DFT results

sinoite (Si2N2O), -2.4% biaxial strain parallel to (001)
functional: GGA-PBEsol
calculated smallest valence-to-conduction band gap at the same k-point: 5.304 eV

diamond cubic Si in Fd-3m
functional: GW (G₀W₀@PBE)
calculated smallest valence-to-conduction band gap at the same k-point: 3.166 eV
experiment: smallest direct gap 3.4 eV (298 K, at Γ)

Ba1 Ca1 Ga4 O8 in Imm2, orthorhombic, +1% biaxial strain parallel to (001)
functional: HSE06@PBE
calculated smallest valence-to-conduction band gap at the same k-point: 4.903 eV

S1 Se1 Te2 W2 in P3m1, trigonal
functional: GLLB-SC
calculated smallest valence-to-conduction band gap at the same k-point: 1.263 eV

F2 H1 In1 in P4/mmm, tetragonal, +3% biaxial (001) strain at constant perpendicular cell length
functional: GW (G₀W₀@PBE)
calculated smallest valence-to-conduction band gap at the same k-point: 3.920 eV

Ga1 N1, -0.75% biaxial strain parallel to (0001)
functional: GW (G₀W₀@PBE)
calculated smallest valence-to-conduction band gap at the same k-point: 3.168 eV
experiment: unstrained Ga1 N1 (wurtzite, P63mc): band gap 3.44 eV (300 K)

Cs2TeBr3I3 in R3m
functional: GGA-PBE
calculated smallest valence-to-conduction band gap at the same k-point: 1.823 eV

SrSc2ZrO6 in Pmc21
functional: r²SCAN
calculated smallest valence-to-conduction band gap at the same k-point: 4.297 eV

Au1 O2 Sc1 in P6_3/mmc, hexagonal
functional: HSE
remark: doubtful: the step to a band edge, which was taken from another method's bands, may not hold here
calculated smallest valence-to-conduction band gap at the same k-point: 3.182 eV

cubic GeTe in Fm-3m, cubic
functional: HSE03
remark: doubtful: the step to a band edge, which was taken from another method's bands, may not hold here
calculated smallest valence-to-conduction band gap at the same k-point: 0.288 eV

Bi2 O13 Pb4 Sn2 in Imm2, orthorhombic
functional: optB88-vdW
calculated smallest valence-to-conduction band gap at the same k-point: 1.020 eV

La1 O8 Ta2 Y1 in C2, monoclinic, +0.75% biaxial strain parallel to (001)
functional: r²SCAN
calculated smallest valence-to-conduction band gap at the same k-point: 4.817 eV

Ge1 O2 Sn1 in P4/nmm, tetragonal, +1.5% biaxial strain parallel to (001)
functional: HSE06@PBE
calculated smallest valence-to-conduction band gap at the same k-point: 2.607 eV

O3 Pb1 Zr1 in Pnma, orthorhombic
functional: HSE06@PBE
calculated smallest valence-to-conduction band gap at the same k-point: 3.802 eV

F3 In1 in R-3c, rhombohedral, at 15 GPa
functional: HSE06@PBE
calculated smallest valence-to-conduction band gap at the same k-point: 6.593 eV
experiment: F3 In1 (R-3c) at ambient pressure: band gap 8.2 eV

Al2 In1 N4 Y1 in P-42m, tetragonal
functional: PBE0@PBE
calculated smallest valence-to-conduction band gap at the same k-point: 3.758 eV

vacancy-ordered double perovskite Cs2TiCl6, at 1.5 GPa
functional: PBE0
calculated smallest valence-to-conduction band gap at the same k-point: 4.352 eV

Ag1 Cl4 In1 in C2/m, monoclinic, +1.5% biaxial strain parallel to (100)
functional: HSE
calculated smallest valence-to-conduction band gap at the same k-point: 2.708 eV

Be3ZnO4 in Amm2
functional: GGA-PBE
calculated smallest valence-to-conduction band gap at the same k-point: 3.536 eV

cubic LiI, -3% biaxial (001) strain at constant perpendicular cell length
functional: GW (G₀W₀@PBE)
calculated smallest valence-to-conduction band gap at the same k-point: 6.333 eV
experiment: unstrained LiI (Fm-3m): band gap 6.0 eV

14H-SiC, at 5 GPa
functional: PBE0@PBE
calculated smallest valence-to-conduction band gap at the same k-point: 4.629 eV
experiment: SiC (3C, F-43m) at ambient pressure: smallest direct gap 6.0 eV (298 K)

Cd1 Pb1 Se2 in P3m1, trigonal, in the unit cell of CdHgSe2
functional: r²SCAN+SOC
calculated smallest valence-to-conduction band gap at the same k-point: 1.369 eV

MgCdZnO3 in P3m1, -1.5% uniaxial strain along [1-100]
functional: PBE0
calculated smallest valence-to-conduction band gap at the same k-point: 3.196 eV

Al2 B1 N3 in I-4m2, tetragonal
functional: HSE06@PBE
calculated smallest valence-to-conduction band gap at the same k-point: 4.636 eV

YLu2ScO6 in R3, -0.5% biaxial strain in the (11-20) plane
functional: optB88-vdW
calculated smallest valence-to-conduction band gap at the same k-point: 4.191 eV

Bi1 Ca2 Nb1 O6 in Amm2, orthorhombic, in the unit cell of Sr2BiNbO6
functional: HSE06@PBE
calculated smallest valence-to-conduction band gap at the same k-point: 4.490 eV

Ga4 S1 Se3 in P3m1, trigonal, -1% biaxial strain parallel to (0001)
functional: HSE06@PBE
calculated smallest valence-to-conduction band gap at the same k-point: 1.892 eV

monoclinic HfO2 in P2_1/c, monoclinic, +1.5% biaxial strain parallel to (100)
functional: HSE06@PBE
calculated smallest valence-to-conduction band gap at the same k-point: 5.885 eV
experiment: unstrained HfO2 (monoclinic, P21/c): smallest direct gap 5.61 eV (powder, 300 K, diffuse reflectance)

Mo2 S3 Se1, atomically thin sheet, uniaxial strain ε_xx = -1.6%, x ∥ shortest lattice vector
functional: GGA-PBEsol
calculated smallest valence-to-conduction band gap at the same k-point: 1.751 eV

Ge2SnN4 in Cc
functional: HSE06+D3(BJ)-ATM
calculated smallest valence-to-conduction band gap at the same k-point: 2.286 eV

Ba2 F12 Ge1 Pb1 in C2/m, monoclinic, uniaxial strain ε = -4.5% along [010]
functional: HSE06@PBE
calculated smallest valence-to-conduction band gap at the same k-point: 5.534 eV

Au2 Cl1 I5 Rb2 in Cm, monoclinic, -2% biaxial strain parallel to (100)
functional: HSE06@PBE
calculated smallest valence-to-conduction band gap at the same k-point: 0.895 eV